Ni6CoMn (P4/mmm); MEAM (force field); mean atomic volume: 11.1 Å3/atom
Ag2PtO2 (R-3m); GGA-PBE; average nearest-neighbor distance: 2.384 Å; lattice parameter along the a axis: 3.095 Å; avg. NN distance at the Pt site (6 neighbors): 2.060 Å
tetrataenite (FeNi); r²SCAN; magnetic moment per atom: 1.71 Bohr magnetons per atom; vs observed: FeNi (alloy, Fm-3m): saturation moment per atom = 1.64 μB (magnetic induction)
Nb3HfO8 (Pmmm), -0.8% biaxial strain in the (001) plane; r²SCAN; mean atomic volume: 11.8 Å3/atom
TiSnS4 (Imma), +1% uniaxial strain along [010]; GGA-PBE; mean atomic volume: 22.6 Å3/atom
tetragonal molybdenum disilicide, at 8 GPa; GGA-PBEsol; DOS within ~0.2 eV of EF: 0.084 states/eV per atom
InFe4Hf2As (R-3m); revPBE (remark: doubtful: the gap is so narrow that the bands may be crossed or inverted); theoretical minimum direct band gap: 0.031 eV
Nb2Zr4C3N3 (P-3m1), +3.6% uniaxial strain along [11-20], other dimensions held; GGA-PBE; theoretical VBM–CBM gap: 0.00 eV
Ga2InYO6 (P-3m1); LAK; theoretical minimum direct band gap: 3.078 eV
PbO, sheet, on the lattice of SnO; GGA-PBEsol; electron affinity: 1.80 eV
aphthitalite (NaK3S2O8); r²SCAN; VRH shear modulus G: 23.46 GPa; E_VRH: 58.43 GPa; single-crystal elastic constant C11: 73.35 GPa; single-crystal elastic constant C12: 26.45 GPa; single-crystal elastic constant C13: 15.19 GPa
MoReTa2P4 (Pmm2); PET-OMAD-S (machine-learned potential); bulk modulus B: 217 GPa
copper chromium disulfide (R3m), +1% biaxial strain in the (0001) plane; r²SCAN; magnetic moment per atom: 0.75 Bohr magnetons per atom
ordered SrTe0.75Se0.25 (Pm-3m); SevenNet-l3i5 (machine-learned potential); mean atomic volume: 36.4 Å3/atom
PbPS3, two-dimensional structure; GGA-PBE; theoretical VBM–CBM gap: 2.04 eV
RuTiBa2O6 (P4/mmm); DFT-LDA; single-crystal elastic constant C33: 384.4 GPa; single-crystal elastic constant C44: 117.0 GPa; νH: 0.257; longitudinal acoustic velocity (polycrystalline average): 7.123 km s⁻¹; transverse acoustic velocity vT in polycrystalline form: 4.074 km s⁻¹; ΘD (elastic): 586.9 K